Computed values

BaGeO6Te in P312 | HSE06 hybrid DFT | calculated minimum direct band gap 5.19 eV | calculated E_g (with SOC) 5.02 eV | calculated smallest direct gap including spin–orbit coupling (SOC) 5.17 eV
CaCs2O12Pu3 in P-1 | HSE06 hybrid DFT | calculated minimum direct band gap 2.51 eV
KBBF (KBe2(BO3)F2) in R32 | HSE06 hybrid DFT | calculated minimum direct band gap 8.13 eV | calculated E_g (with SOC) 8.12 eV; vs measured: optical gap = 9.7 eV (7 K, lowest), optical gap = 8.45 eV (UV absorption edge)
LaAlTeO6 in P-31c | HSE06 hybrid DFT | calculated minimum direct band gap 5.81 eV | calculated E_g (with SOC) 5.63 eV | calculated smallest direct gap including spin–orbit coupling (SOC) 5.80 eV
Cu3Te12Y7 in P1 | HSE06 hybrid DFT | calculated minimum direct band gap 1.77 eV | calculated E_g (with SOC) 0.71 eV | calculated smallest direct gap including spin–orbit coupling (SOC) 1.72 eV
lithium chromate(V) (Li3CrO4) in Pc | HSE06 hybrid DFT | calculated minimum direct band gap 2.52 eV
Rb3Ce2NpS6 in C2/m | r²SCAN+rVV10 | calculated minimum direct band gap 0.70 eV | calculated E_g (with SOC) 0.65 eV
O10PbS3 in Pbcn | HSE06 hybrid DFT | calculated minimum direct band gap 6.76 eV | calculated E_g (with SOC) 5.88 eV | calculated smallest direct gap including spin–orbit coupling (SOC) 5.92 eV
HfNaRbTe3 in C2/c | r²SCAN+rVV10 | calculated minimum direct band gap 1.38 eV | calculated E_g (with SOC) 1.18 eV
Fe2S3V in P21/m | HSE06 hybrid DFT | calculated minimum direct band gap 0.89 eV
La2S6ScV in P21/c | HSE06 hybrid DFT | calculated minimum direct band gap 1.60 eV
N3ScW in R3c | HSE06 hybrid DFT | calculated minimum direct band gap 2.52 eV | calculated E_g (with SOC) 2.34 eV | calculated smallest direct gap including spin–orbit coupling (SOC) 2.38 eV
Cd6O8Pb in Fm-3m | r2SCAN meta-GGA | calculated minimum direct band gap 0.42 eV | calculated E_g (with SOC) 0.40 eV
C8H7ClO in P212121 | HSE06 hybrid DFT | calculated minimum direct band gap 4.12 eV | calculated E_g (with SOC) 4.11 eV
KNO in C2/m | r2SCAN meta-GGA | calculated minimum direct band gap 2.80 eV
Sc2(CO3)3 in I213 | HSE06 hybrid DFT | calculated minimum direct band gap 6.59 eV | calculated E_g (with SOC) 6.58 eV